First-principles data

crystal; space group; case; lab value; method; remark; result
rocksaline MgMoN₂; -; -; -; mTASK; -; "calculated max. energy gap near E_F 0.935 eV; calculated energy gap between occupied and unoccupied states 0.935 eV"
CuHg₂GaSe₄; I-4; -; -; DFT-HSE06; -; "calculated max. energy gap near E_F 0.447 eV; calculated energy gap between occupied and unoccupied states 0.447 eV"
ZnP₂O₄H₄; Pmma; -; -; rVV10; -; "calculated max. energy gap near E_F 3.856 eV; calculated energy gap between occupied and unoccupied states 3.856 eV"
LiZrNiIn; F-43m; Pd replacing Ni (Pd_Ni), 1 of 8 replaced; -; HISS; -; "calculated max. energy gap near E_F 0.676 eV; calculated energy gap between occupied and unoccupied states 0.676 eV"
MgCd₆HgTe₈; P1; neutral Hg self-interstitial (Hgᵢ), 32 atoms/cell; -; DFT-HSE06; -; "calculated max. energy gap near E_F 0.941 eV; calculated energy gap between occupied and unoccupied states 0.941 eV"
Li₂SiTeO₆; R3; neutral vacant Si site (Va_Si), 70 atoms/cell; -; DFT-r2SCAN; -; "calculated max. energy gap near E_F 2.778 eV; calculated energy gap between occupied and unoccupied states 0.000 eV"
SrZrP₂O₈; P-1; Hf replacing Zr (Hf_Zr), 1 of 4 replaced; -; DFT-PBEsol; doubtful: the cell isn't fully relaxed; "calculated max. energy gap near E_F 4.395 eV; calculated energy gap between occupied and unoccupied states 4.395 eV"
WMoSe₃Te; P-3m1; -; -; rVV10; -; "calculated max. energy gap near E_F 0.688 eV; calculated energy gap between occupied and unoccupied states 0.688 eV"
YInSnBr₆; P312; neutral vacant Br site (Va_Br), 27 atoms/cell; -; DFT-HSE06; -; "calculated max. energy gap near E_F 1.636 eV; calculated energy gap between occupied and unoccupied states 1.568 eV; total spin magnetic moment of the cell 1 Bohr magnetons; highest spin moment of any atom 0.310 Bohr magnetons"
Sr₄Hf₃TiO₁₂; P-1; neutral vacant O site (Va_O) (site 1 of 6), 40 atoms/cell; -; DD-RSH-CAM; -; "calculated max. energy gap near E_F 3.888 eV; calculated energy gap between occupied and unoccupied states 1.775 eV"
Rb₂VF₂Cl₄; C2/m; O replacing Cl (O_Cl) (site 1 of 2), 1 of 16 replaced; -; DFT-r2SCAN; -; "calculated max. energy gap near E_F 1.044 eV; calculated energy gap between occupied and unoccupied states 1.044 eV"
Sr2Zn2P3; P-1; -; -; PBE0; -; "calculated max. energy gap near E_F 1.444 eV; calculated energy gap between occupied and unoccupied states 1.444 eV"
stannite Cu₂CdSnSe₄; -; -; band gap 0.89 eV (tetragonal); vdW-DF-cx; -; "calculated max. energy gap near E_F 0.443 eV; calculated energy gap between occupied and unoccupied states 0.000 eV"
K₃FeO₂; P4₁2₁2; N replacing O (N_O), 1 of 8 replaced; -; DFT-HSE06; doubtful; calculated max. energy gap near E_F 1.528 eV
cubic Mg₂Ge; -; -; band gap 0.54 eV (polycrystal); DFT-HSE06; -; "calculated max. energy gap near E_F 0.521 eV; calculated energy gap between occupied and unoccupied states 0.521 eV"
Mg4HfSnO8; F-43m; In substituting for Sn, 1 in 4; -; HISS; -; "calculated max. energy gap near E_F 5.402 eV; calculated energy gap between occupied and unoccupied states 0.000 eV; total spin magnetic moment of the cell 1 Bohr magnetons; highest spin moment of any atom 0.152 Bohr magnetons"
Cs₂Pt₂NiSe₄; Fmmm; neutral vacant Ni site (Va_Ni), 36 atoms/cell; -; DFT-HSE06; -; "calculated max. energy gap near E_F 1.127 eV; calculated energy gap between occupied and unoccupied states 0.501 eV; total spin magnetic moment of the cell 2 Bohr magnetons; highest spin moment of any atom 0.265 Bohr magnetons"
Zn₄SSe₂Te; R3m; -; -; DD-r2SCANH; -; "calculated max. energy gap near E_F 1.760 eV; calculated energy gap between occupied and unoccupied states 1.760 eV"
BaScCuSe₃; P2₁/m; -; -; DFT-HSE06; -; "calculated max. energy gap near E_F 1.320 eV; calculated energy gap between occupied and unoccupied states 1.320 eV"
Hf₂TiO₆; P4₂/mnm; Zr replacing Ti (Zr_Ti), 1 of 4 replaced; -; DFT-r2SCAN; -; "calculated max. energy gap near E_F 3.080 eV; calculated energy gap between occupied and unoccupied states 3.080 eV"
CsNaMg2Sb2; P4mm; -; -; GLLB-SC; -; "calculated max. energy gap near E_F 2.433 eV; calculated energy gap between occupied and unoccupied states 2.433 eV"
Mg2TiO4; Pbam; V substituting for Ti, 1 in 4; -; r2SCAN0; doubtful; calculated max. energy gap near E_F 4.309 eV
MgHgZn₂Se₄; I-42m; -; -; N12; -; "calculated max. energy gap near E_F 1.010 eV; calculated energy gap between occupied and unoccupied states 1.010 eV"
MgSiPAs; I2₁2₁2₁; Te replacing As (Te_As), 1 of 10 replaced; -; TM; -; "calculated max. energy gap near E_F 1.258 eV; calculated energy gap between occupied and unoccupied states 0.000 eV"